Calculated properties

Q: What does PBE+D3(BJ) give for MoPtS4 (No. 187)?
A: The volume is 18 Å³ per atom.

Task: estimate the r2SCAN+D3(BJ) result for Bi2S2Te (No. 109).
Answer: density 6.217 g/cm³, mean distance to the nearest neighbour 2.678 Å, lattice constant a 6.938 Å, lattice constant c 13.53 Å and mean distance from the Bi site to its 2 nearest neighbours 2.579 Å

Q: What does bond-order (force field) give for ZnCd3Te4 (No. 215) (-1.2% [110] uniaxial strain) (remark: without LO-TO splitting)?
A: The highest zone-center phonon is 222 cm⁻¹.

Q: What does GGA-PBEsol give for MgTaNbO6 (P-421m)?
A: The lowest optical phonon at the zone centre (negative if imaginary) is -51.71 cm⁻¹.

Q: What does WC give for ZrTiO4 (No. 119)?
A: The calculated smallest direct gap is 2.459 eV.
Experiment gives ZrTiO4 (alloy, Pbcn) a band gap of 3.65 eV (diffuse reflectance at room temperature).

Task: estimate the GGA-PBEsol result for RhBi2 (No. 14) (biaxial ε∥ = +1.5%, (001) plane).
Answer: calculated band gap 0.0 eV
In the lab, unstrained RhBi2 (phase not stated) shows a band gap of 0 eV (a metal, no gap).

Q: What does SevenNet-l3i5 (machine-learned potential) give for Zr4RuPt3Si4 (No. 6)?
A: The formation energy is -1.1 eV per atom.

Q: What does GGA-PBE give for YLuO3 (No. 194)?
A: The formation energy is -3.5 eV per atom.

Task: estimate the DFT-LDA result for KMnP (No. 129) (biaxial ε∥ = +3%, (001) plane) (remark: not the ground state).
Answer: magnetic moment 0.5 μB per atom

Q: What does DFT-LDA give for SnCdO2 (P4mm)?
A: The calculated band gap is 0.5 eV.

Task: estimate the MACE-MPA-0+D3(BJ) (machine-learned potential) result for HgCd7S6Te2 (No. 156) ((0001) in-plane biaxial strain of +2%, no out-of-plane cell relaxation).
Answer: energy relative to the unstrained cell 7.030 meV/atom and mean in-plane stress, positive in tension 1.954 GPa

Q: What does r2SCAN meta-GGA give for Na2Hf3Cl8 (No. 160) (biaxial ε∥ = +3%, (11-20) plane) (remark: doubtful)?
A: The hole mass (harmonic mean over directions) is 2.028 m_e and the energy relative to the unstrained cell is 7.902 meV/atom.

Task: estimate the GGA-PBEsol result for TaCr3VN5 (No. 8) (+2.4% [010] uniaxial strain).
Answer: longest distance from Ta to its first shell of neighbours 2.139 Å and mean transverse strain -0.461 %

Q: What does GGA-PBEsol give for Ce2TiO6 (P-3m1)?
A: The density is 6.619 g/cm³, the mean distance to the nearest neighbour is 2.160 Å, the lattice constant a is 3.758 Å, the lattice constant c is 8.701 Å and the mean distance from the Ti site to its 8 nearest neighbours is 2.153 Å.

Task: estimate the GGA-PBE result for NbV2Si6 (No. 21).
Answer: density of states within about 0.2 eV of the Fermi level 0.518 states/eV per atom

Task: estimate the PET-OMat-S (machine-learned potential) result for TiCo2Hg (No. 225).
Answer: volume 14 Å³ per atom

Task: estimate the r2SCAN meta-GGA result for HfZrN2 (No. 187) (+2.4% [0001] uniaxial strain).
Answer: density of states within about 0.2 eV of the Fermi level 0.296 states/eV per atom

Task: estimate the vdW-DF-cx result for In2Ga6Te3Se5 (No. 156) (P = 2 GPa).
Answer: electron effective mass 0.06 electron masses

Q: What does GGA-PBE give for h-BaTiO3 (+2% [0001] uniaxial strain)?
A: The mean transverse strain is -0.429 %.

Q: What does r2SCAN meta-GGA give for Ba2ZrTiO6 (No. 123) (+3% [001] uniaxial strain) (remark: doubtful)?
A: The electron effective mass is 0.74 electron masses.

Task: estimate the GGA-PBEsol result for Co5Ni (No. 10) (biaxial ε∥ = -1.5%, (001) plane).
Answer: calculated band gap 0.0 eV

Q: What does HSE06@PBE give for BaCdPF (P4/nmm)?
A: The calculated smallest direct gap is 1.869 eV.

Task: estimate the PET-MAD-S 1.6 (machine-learned potential) result for GaBSb2 (No. 160).
Answer: formation energy 0.2 eV per atom

Q: What does revPBE give for a sheet of Hf3TaS3Se5 (+1% biaxial strain in its plane)?
A: The work function is 4.9 eV.